Within DFT-PBEsol, Ba2MnVO6 (space group Fm-3m) (at 10 GPa) is found to have a volume per atom of 11.1 Å³/atom.
Sr3MnO (strontium manganese oxide) (space group #221) was studied in PET-OMat-S (machine-learned potential), where its longitudinal acoustic velocity (polycrystalline average) equals 3.769 km/s, its transverse sound velocity v_t of the polycrystalline aggregate equals 2.129 km/s and its Θ_D (elastic) equals 228.3 K.
Within RPA@r2SCAN, CdAl2O4 (cadmium aluminum oxide) (space group #111) is found to have an E_f of -2.63 eV per atom. In experiments on CdAl2O4 (cubic), the formation enthalpy is -1916.9 kJ/mol (298 K).
the Pt-In compound Pt7In3 (space group #12) was studied in SevenNet-0 (machine-learned potential) (remark: without LO-TO splitting), where its highest-frequency Γ mode without LO–TO splitting equals 153 cm⁻¹.
Within DD-RSH-CAM, C7H7BrN2S (space group #2) (under 3 GPa) is found to have a calculated smallest direct gap of 5.456 eV.
C4I4S3 (space group #2) was studied in rVV10, where its lowest ω_opt(Γ) (< 0 if imaginary) equals 18.43 cm⁻¹.
MgS (magnesium sulfide) (space group #186) was studied in GLLB-SC, where its CBM effective mass equals 0.31 m_0.
Within DFT (r2SCAN), Ca2NbBiO6 (calcium niobium bismuth oxide) (space group #146) is found to have a ρ of 5.493 g/cm³, a mean nearest-neighbour distance of 2.092 Å, a cell parameter a of 5.710 Å, a unit-cell edge length c of 15.35 Å and a ⟨d⟩ from the Nb site to its 6 NNs of 2.026 Å.
C4H12Cl2CuN20 (space group #104) was studied in r2SCAN+D3(BJ), where its stiffness matrix element C44 equals 10.42 GPa, its largest single-site spin moment (m_max) equals 0.691 Bohr magnetons, its VRH Poisson's ratio equals 0.285, its longitudinal acoustic velocity (polycrystalline average) equals 4.219 km/s, its transverse sound velocity v_t of the polycrystalline aggregate equals 2.313 km/s and its Θ_D (elastic) equals 357.2 K.
Within hybrid DFT (HSE06), Sc2O3 (scandium oxide) (space group #194) is found to have an incompressibility of 178 GPa. As measured, Sc2O3 (Ia-3) has a bulk modulus of 188 GPa (isothermal).
Within DFT (LDA), D03-ordered Fe3Al is found to have a total magnetic moment per atom of 0.81 μB per atom. Experiment gives Fe3Al (Fm-3m) a saturation moment per atom of 1.3 μB.
Within rev-vdW-DF2, C2F6S (space group #11) is found to have a cell parameter a of 5.661 Å, a lattice constant b of 7.155 Å, a unit-cell edge length c of 6.174 Å, a ρ of 2.328 g/cm³, a mean nearest-neighbour distance of 1.462 Å and a cell angle beta (conventional cell) of 104.0 degrees.
CaRuO3 (calcium ruthenium oxide) (space group #194) was studied in hybrid DFT (HSE06), where its calculated electronic band gap equals 0.00 eV. When CaRuO3 (Pnma) is measured, the band gap is 0 eV (a metal, no gap).
Within hybrid DFT (HSE06), SrPbSnO4 (strontium lead tin oxide) (space group #63) (with the lattice vectors of SrCaSnO4) is found to have a mean nearest-neighbour distance of 2.103 Å and an average Pb-site bond length (first coordination sphere) of 2.273 Å.
Within DFT-PBEsol, GaAl5SbAs5 (space group #25) (shear strain of +4.5% between the [100] and [010] directions) (remark: doubtful) is found to have a CBM effective mass of 0.19 m_0.
Heusler MgNi2Sb was studied in DFT-PBEsol, where its incompressibility equals 128 GPa.
Within hybrid DFT (HSE06), Mn6CN2 (space group #162) (under 10 GPa) (remark: doubtful) is found to have a volume per atom of 10.6 Å³/atom.
Within r2SCAN+rVV10, Ge2As2Te5 (space group #164) (ε_[0001] = +1.5%, uniaxial) is found to have an average strain perpendicular to the loading direction of -0.243 %.
Within PBEsol+DMFT, C6H16CoN10O8 (space group P-1) (+1.2% biaxial strain in the (001) plane) is found to have a max. long-lived d moment (PM state) of 2.884 Bohr magnetons and a highest instantaneous on-site magnetic moment of the d electrons of 2.904 Bohr magnetons.
C2N2O6S2 (space group #15) (under 6 GPa) was studied in DFT (LDA) (remark: doubtful), where its hole effective mass m_h* harmonically averaged over directions equals 4.186 m_0.
Ge2Si11C (space group #44) (+2.4% biaxial strain parallel to (100), zero out-of-plane strain) was studied in DFT (r2SCAN), where its N(E) within ~0.4 eV of E_F equals 0.041 states/eV per atom, its E_strain equals 16.07 meV atom⁻¹ and its mean in-plane stress σ_∥ (positive = tensile) equals 5.453 GPa.
La2In2Ge2O (space group #139) (with the lattice vectors of La2Y2Ge2O) was studied in DFT-PBEsol, where its stiffness matrix element C33 equals 104.1 GPa, its stiffness matrix element C44 equals 21.99 GPa, its VRH Poisson's ratio equals 0.260, its longitudinal acoustic velocity (polycrystalline average) equals 3.906 km/s, its transverse sound velocity v_t of the polycrystalline aggregate equals 2.225 km/s and its Θ_D (elastic) equals 256.7 K.
Mo2VS4Se2 (space group #156) was studied in rMGGAC, where its total magnetic moment per atom equals 0.11 μB per atom.
Within SevenNet-l3i5 (machine-learned potential), Ru2CuAl3 (space group P4/mmm) is found to have a polycrystalline shear modulus in the Voigt-Reuss-Hill approximation of 52.20 GPa, a VRH-averaged elastic modulus E of 140.2 GPa, a stiffness matrix element C11 of 242.7 GPa, a stiffness matrix element C12 of 132.1 GPa, a stiffness matrix element C13 of 109.3 GPa and a stiffness matrix element C33 of 177.8 GPa.
NiN4H6O4 (space group #12) (under 6 GPa) was studied in vdW-DF-cx (remark: doubtful), where its hole effective mass m_h* harmonically averaged over directions equals 7.001 m_0.
Within HSE06@PBE, Y3AlO6 (yttrium aluminum oxide) (space group #146) (under 3 GPa) is found to have a calculated electronic band gap of 6.46 eV.
Within MACE-MPA-0 (machine-learned potential), Ru7GeSi6 (space group #123) is found to have a lowest ω_opt(Γ) (< 0 if imaginary) of 48.09 cm⁻¹.
SnGe3SSe3 (space group Cm) was studied in DFT (r2SCAN) (remark: doubtful: it relaxed to a cell whose proportions differ from the given one's by over 8%), where its volume per atom equals 24.4 Å³/atom.
Within rev-vdW-DF2, WMoTe4 (tungsten molybdenum telluride) (space group #35) (remark: doubtful) is found to have a hole effective mass m_h* harmonically averaged over directions of 1.682 m_0.
Within DFT (r2SCAN), Cd5OSe4 (space group #119) (with the lattice vectors of Cd5OS4) is found to have a mean nearest-neighbour distance of 2.450 Å and a ⟨d⟩ from the Se site to its 4 NNs of 2.563 Å.
HfTaSe3Te (space group #156) was studied in vdW-DF2, where its calculated electronic band gap equals 0.00 eV.
Co2Ni3 (space group C2/m) was studied in MACE-MPA-0 (machine-learned potential), where its volume per atom equals 11.0 Å³/atom.